[r2SCAN] Na₃HS [R3̄c]: formation enthalpy = -0.8 eV per atom
[r2SCAN+rVV10] ordered Rb₀.₅Na₁.₅SO₄ [P3̄m1]: formation enthalpy = -2.0 eV per atom
[r2SCAN+rVV10] RbSrAu₂Sb₂ [P3̄m1]: formation enthalpy = -0.7 eV per atom
[r2SCAN] Zr₃NbAsTe₃ [P6̄m2]: formation enthalpy = -0.9 eV per atom
[r2SCAN] NiCuSn₂ [P6₃/mmc], non-spin-polarized: formation enthalpy = -0.1 eV per atom
[PBE] Rh₆PbAs₄ [P6̄m2]: formation enthalpy = -0.4 eV per atom
[r2SCAN] HfFeRu₂ [Fm3̄m]: formation enthalpy = -0.3 eV per atom
[r2SCAN] La₂Cu₂Cd [P4/mbm]: formation enthalpy = -0.3 eV per atom
[r2SCAN+rVV10] Ag₃PF₆ [P3̄1m]: formation enthalpy = -1.8 eV per atom
[r2SCAN+rVV10] NaY2Po3 [P-3m1]: formation enthalpy = -1.2 eV per atom
[r2SCAN] Lu₃YOs₂ [P4/mmm]: formation enthalpy = -0.2 eV per atom
[r2SCAN] Sc₂Os [I4/mmm]: formation enthalpy = -0.4 eV per atom
[r2SCAN] Fe₂RhPd [I4/mmm]: formation enthalpy = -0.1 eV per atom
[r2SCAN+rVV10] Cd₂PbAs₂ [P3̄m1]: formation enthalpy = -0.2 eV per atom
[HSE06] Cs₂TlSb [Fm3̄m]: formation enthalpy = -0.1 eV per atom
[HSE06] monoclinic lithium metatitanate: formation enthalpy = -2.8 eV per atom [lab value: formation enthalpy = -1671 kJ/mol (298.15 K, National Bureau of Standards selected value)]
[r2SCAN] Li₂CuP₂ [Immm]: formation enthalpy = -0.5 eV per atom
[rev-vdW-DF2] Pb₂NbMoSe₄ [Pmm2]: formation enthalpy = -0.6 eV per atom
[PBEsol] RbK4BH4 [I-4m2]: formation enthalpy = -0.2 eV per atom
[r2SCAN] IrOsO₄ [Cmmm]: formation enthalpy = -1.0 eV per atom
[r2SCAN] Ca₂Pt₃ [Immm]: formation enthalpy = -1.0 eV per atom
[r2SCAN] pyrite-type rhodium diselenide: formation enthalpy = -0.5 eV per atom
[r2SCAN+rVV10] Pb₃IF₅ [P4/nmm]: formation enthalpy = -2.3 eV per atom
[r2SCAN+rVV10] KBr [Pm-3m]: formation enthalpy = -1.9 eV per atom [lab value: KBr (Fm-3m): formation enthalpy = -393.9 kJ/mol (compiled standard enthalpy)]
[r2SCAN] CaSiP₂ [I4̄2d]: formation enthalpy = -0.8 eV per atom
[r2SCAN+rVV10] LiYCl₂ [P6₃/mmc]: formation enthalpy = -1.8 eV per atom
[r2SCAN] Y₂ScRuC₄ [Immm]: formation enthalpy = -0.4 eV per atom
[r2SCAN] LiNi2Ge2 [P-3m1]: formation enthalpy = -0.3 eV per atom
[r2SCAN] ordered In₀.₅Al₀.₅O [Pbca]: formation enthalpy = -2.3 eV per atom
[r2SCAN+D4] TaOI₂ [C2/m]: formation enthalpy = -1.5 eV per atom
[r2SCAN+rVV10] SrMnGe [P4/nmm]: formation enthalpy = -0.6 eV per atom
[r2SCAN] Pb(BF₄)F [Cm]: formation enthalpy = -2.8 eV per atom